First-principles data

(110)-oriented NaGe2N3 surface [Cmc2_1, no. 36], atoms: as cut | HSE06, as a correction to r2SCAN+rVV10 | ionisation energy calculated with HSE06 5.89 eV | electron affinity (EA) from the HSE06 hybrid functional 1.61 eV
GdNiO2 [C2/m] | r2SCAN+U | calculated band gap 2.29 eV
Mo7TeF48 [Im-3m, no. 229] | HSE06+D3 | net magnetic moment μ 0.00 μB per atom
AgCuGa2O4 [P-6m2, no. 187] | r2SCAN+rVV10 | bulk modulus K 172 GPa
CaTh(AsO4)2 [I-4m2, no. 119] | r2SCAN+U, scaled to measurement | r²SCAN+U emission energy E_em of Mn²⁺ 2.59 eV
TiGeTe6 [C2/m], interstitial Ag | a hydrogen-like model (on r2SCAN+rVV10's band mass) (remark: a hydrogen-like estimate) | donor level below the CBM 0.00 eV | deepest defect level measured from the nearest band edge 0.00 eV
Ir2Ga [Pnma, no. 62] | DFT-r2SCAN | ρ_calc 17.85 g cm⁻³ | decomposition energy ΔE_d (compound minus competing phases) 80 meV per atom | cohesion energy 5.91 eV per atom | DOS at the Fermi level 0.67 per eV per atom
La3CSb [P6_3/mmc, no. 194] | DFT-r2SCAN | bulk modulus K 45 GPa
Sn4TeSe3 [Pm, no. 6] | DD-r2SCANH with spin-orbit coupling | minimum direct energy gap less the fundamental gap with the dielectric-dependent hybrid DD-r²SCANH 0.31 eV
Ce3FeC3 [P6_3/m, no. 176] | DFT-r2SCAN | atomic volume 17.7 A^3/atom
MgAgAl [Amm2], (120) surface | DFT-r2SCAN | workfunction 4.00 eV
CaPd4Si2 [P4_2/mnm, no. 136] | DFT-r2SCAN | atomic volume 16.3 A^3/atom
Mg7V9O16 [P-1, no. 2] | DFT-HSE06 | formation energy from the elements -2.62 eV per atom
Cu2CdGeTe2S2 [C2, no. 5] | r2SCAN+rVV10 | bulk modulus K 66 GPa
Mg3Ag4 [R-3, no. 148] | DFT-r2SCAN | formation energy from the elements -0.17 eV per atom
Sc3Ni4Ge4 [Immm, no. 71] | DFT-r2SCAN | particle elongation (Gibbs–Wulff construction) 1.02 | degree of flatness of the equilibrium particle shape 1.055 | relative area of the most exposed facet family in the Wulff construction 52 % | Wulff-averaged surface energy 1.56 J/m^2 | ΔE_f (5 nm particle) -0.577 eV per atom | ECS sphericity 0.93
YBiGeO5 [Pbca, no. 61] | DFT-r2SCAN | formation energy from the elements -2.40 eV per atom
Cu5Ge2Se7 [C2] | DFT-r2SCAN | net magnetic moment μ 0.00 μB per atom
MgHgTe2 [I-42d, no. 122] | DFT-r2SCAN | bulk modulus K 39 GPa
(11-1)-oriented Cs12FeIr3F28 surface [Immm, no. 71] | DFT-r2SCAN | surface formation energy 0.17 J/m^2
LiHf2N3 [Immm, no. 71], neutral vacancy on the N sublattice (V_N), μ_N at the N-rich limit | DFT-r2SCAN | formation energy E_f 3.36 eV
BaCuScTe3 [Cmcm, no. 63] | DFT-r2SCAN | net magnetic moment μ 0.00 μB per atom
Nb3Te2 [I4/mmm, no. 139] | r2SCAN+rVV10 | ρ_calc 7.86 g cm⁻³ | decomposition energy ΔE_d (compound minus competing phases) 0 meV per atom | cohesion energy 5.48 eV per atom | DOS at the Fermi level 0.51 per eV per atom
beta-Sn2P2O7 [P-1, no. 2] | DFT-r2SCAN | bulk modulus K 17 GPa
GeIrSe [P2_1, no. 4] | G0W0 with spin-orbit coupling | calculated band gap 1.16 eV
Ta4SiC2 [P63/mmc] | DFT-r2SCAN | net magnetic moment μ 0.00 μB per atom
ZrNb3Al2C2 [Cm, no. 8] | DFT-r2SCAN | Wulff-averaged surface energy 2.23 J/m^2 | degree of flatness of the equilibrium particle shape 1.02 | particle elongation (Gibbs–Wulff construction) 1.06 | ECS sphericity 0.93 | ΔE_f (5 nm particle) -0.388 eV per atom
(102)-oriented Ag2BiO3 surface [Pnn2, no. 34] | r2SCAN+rVV10 (remark: may be polar) | surface formation energy 0.82 J/m^2
(021)-oriented TiNb2C surface [Cmmm, no. 65] | r2SCAN+rVV10 | surface formation energy 2.72 J/m^2
K2CoO2 [P21/c] | DFT-r2SCAN | net magnetic moment μ 0.00 μB per atom
Ni5Ge3 [C2/c, no. 15], interstitial Cl (Cl_i) | DFT-r2SCAN (remark: with the framework broken) | interstitial chlorine binding energy -2.55 eV
AlAs, spin polarisation off | r2SCAN+rVV10 | atomic volume 22.7 A^3/atom [expt.: AlAs (F-43m): volume 22.67 Å³/atom (diffraction)]